{"compound": "TiWAs2", "space_group": "Imm2, No. 44", "system": "neutral Vac_As defect (next to 2 Ti and 4 W), 36-atom supercell at +1% (010) epitaxial strain, {100} in tetragonal indexing", "method": "PBE", "remark": "doubtful", "net spin magnetisation per cell [Bohr magnetons]": 0.216, "maximum local spin moment [Bohr magnetons]": 0.024}
{"compound": "Hf2ZrC2N", "space_group": "P2/m, No. 10", "method": "r²SCAN", "remark": "doubtful: it includes the strain energy of another functional's geometry", "ΔE_mix vs. P2/m Hf2ZrN3 and P2/m Hf2ZrC3 [meV/atom]": -68.99}
{"compound": "ScHgGaO4", "space_group": "R3m", "system": "(11-20) surface, 8.3 Å film", "method": "PBEsol", "calculated energy gap [eV]": 1.56}
{"compound": "KSbSe2", "space_group": "P2/c, No. 13", "method": "PBEsol", "conduction-band effective mass [mₑ]": 0.37}
{"compound": "Sc2AlGaO6", "space_group": "Cm, No. 8", "method": "PBE", "highest Gamma-point phonon wavenumber of the calculated cell [cm-1]": 743.4, "ΔE_mix vs. Cm ScAlO3 and Cm ScGaO3 [meV/atom]": -7.793}
{"compound": "CdZnSe2", "space_group": "R3m", "system": "(11-20) surface, 16.8 Å film", "method": "RPBE", "calculated energy gap [eV]": 1.29, "measured": "bulk CdZnSe2 (alloy, F-43m): band gap = 2.1 eV (experimental value quoted from Adachi's 2009 compilation)"}
{"compound": "CoAl2", "space_group": "I4/mmm, No. 139", "system": "(001) surface plane, 12.4 Å thick film", "method": "PBEsol", "surface energy σ [J/m2]": 1.81}
{"compound": "Ru2Al3", "space_group": "I4/mmm, No. 139", "system": "(001) surface plane, 21.4 Å thick film", "method": "PBEsol", "surface energy σ [J/m2]": 1.43}
{"compound": "β-Si3N4", "space_group": "P63/m, No. 176", "system": "(0001) surface plane, 7.3 Å thick film", "method": "PBE", "remark": "doubtful: it includes the strain energy of another functional's geometry", "surface energy σ [J/m2]": 2.70, "measured": "Si3N4 (phase not stated): mean surface energy = 1.8 J/m² (clean powder surface)"}
{"compound": "MgF2", "space_group": "P3121", "system": "O substituting for F, 16.7% O", "method": "PBE", "net spin magnetisation per cell [Bohr magnetons]": 1, "maximum local spin moment [Bohr magnetons]": 0.519}
{"compound": "LuGaAl2O6", "space_group": "R3, No. 146", "system": "neutral Vac_Al defect (site 2 of 2), supercell of 40 atoms", "method": "SCAN", "net spin magnetisation per cell [Bohr magnetons]": 3, "maximum local spin moment [Bohr magnetons]": 0.407}
{"compound": "In3GaSe3S", "space_group": "Cm, No. 8", "system": "2D form, 1L", "method": "PBE+D4", "remark": "doubtful: it includes the strain energy of another functional's geometry", "formation enthalpy [eV per atom]": -0.45}
{"compound": "Zr2SnPtS8", "space_group": "C2/m, No. 12", "method": "GFN1-xTB (tight binding)", "remark": "doubtful: it relaxed to a cell whose proportions differ from the given one's by over 8%", "orientationally averaged effective hole mass (harmonic average) [mₑ]": 0.962, "polycrystalline shear modulus in the Voigt-Reuss-Hill approximation [GPa]": 24.06, "E_Hill [GPa]": 62.60, "highest Gamma-point phonon wavenumber of the calculated cell [cm-1]": 434.7, "Poisson's ratio from the Hill-averaged bulk and shear moduli": 0.301}
{"compound": "SiGe7", "space_group": "P-42m", "system": "neutral Ge-on-Si antisite, under -1.5% of biaxial strain in the (001) plane, 32-atom cell, Ge-rich", "method": "PBE", "E_form [eV]": 0.08}
{"compound": "Ta3CN2", "space_group": "Cm, No. 8", "method": "r²SCAN", "density of electronic states g(E) within roughly 0.2 eV on either side of the Fermi level [states/eV per atom]": 0.455}
{"compound": "GaAlNP", "space_group": "P3m1, No. 156", "system": "(11-20) surface plane, 7.0 Å thick film", "method": "PBE", "electron affinity (EA) [eV]": 3.78}
{"compound": "In3Al2GaN6", "space_group": "Cm, No. 8", "system": "(010) surface plane, 10.0 Å thick film", "method": "PBEsol", "electron affinity (EA) [eV]": 4.45}
{"compound": "MnCr2S4", "space_group": "I41/amd", "system": "neutral Cr-on-Mn antisite, 28-atom cell", "method": "LDA", "mean outward relaxation of the nearest neighbours around the defect [Å]": -0.007, "largest displacement of a host atom [Å]": 0.032}
{"compound": "α-cristobalite SiO2", "space_group": "P41212, No. 92", "system": "(100) surface plane, 7.4 Å thick film", "method": "HSE06@PBE", "electron affinity (EA) [eV]": 1.69, "measured": "SiO2 (amorphous): electron affinity = 0.9 eV (298 K)"}
{"compound": "SrGaSiH", "space_group": "P3m1, No. 156", "system": "(11-20) surface plane, 8.4 Å thick film", "method": "rSCAN", "remark": "doubtful: it includes the strain energy of another functional's geometry", "surface energy σ [J/m2]": 0.89}
{"compound": "Li2TaNbO6", "space_group": "C2", "method": "HSE06", "remark": "doubtful: it includes the strain energy of another functional's geometry", "ΔE_mix vs. C2/m LiNbO3 and C2/m LiTaO3 [meV/atom]": 0.787}
{"compound": "rock-salt CaSe", "space_group": "Fm-3m, No. 225", "system": "(001) surface plane, 11.8 Å thick film", "method": "PBEsol", "electron affinity (EA) [eV]": 2.75, "measured": "CaSe (Fm-3m): electron affinity = 2.32 eV (temperature dependence of conductivity and thermionic emission)"}
{"compound": "In2Ga3AlN6", "space_group": "P3m1, No. 156", "system": "C_N defect (site 2 of 6), site fraction 1/18", "method": "r²SCAN", "calculated largest energy gap near the Fermi level [eV]": 0.866, "calculated gap between the highest occupied and lowest unoccupied levels [eV]": 0.000}
{"compound": "hcp Mg", "system": "(0001) surface plane, 10.3 Å thick film", "method": "PBEsol", "average nearest-neighbor distance [Å]": 3.179, "slab thickness between the outermost nuclei [Å]": 7.845, "minimum atomic pair distance r_min [Å]": 3.179}